Computed values

compound	space group	functional	calculated E$_g$ [eV]	expt.
B1 BaTe	-	HSE06 hybrid DFT	2.35	-
FePd$_2$Pt$_2$	C2/m, No. 12	r2SCAN meta-GGA	0.00	-
tetragonal ZnF$_2$	-	r²SCAN+rVV10	4.22	band gap = 7.0 eV
rhombohedral perovskite BiAlO$_3$	-	HSE06 hybrid DFT	4.07	-
calcite-type VBO$_3$	-	HSE06 hybrid DFT	2.81	-
Mg$_3$SbN	Pm$\bar{3}$m, No. 221	r²SCANh	1.68	Mg3SbN (Pm-3m): smallest direct gap = 1.3 eV (film, 295 K, optical absorption onset)
Ba2CaBi2	Cmc21	G0W0 with spin-orbit coupling	1.34	-
In$_3$BiTe	P2$_1$/m, No. 11	r²SCAN+rVV10	0.00	-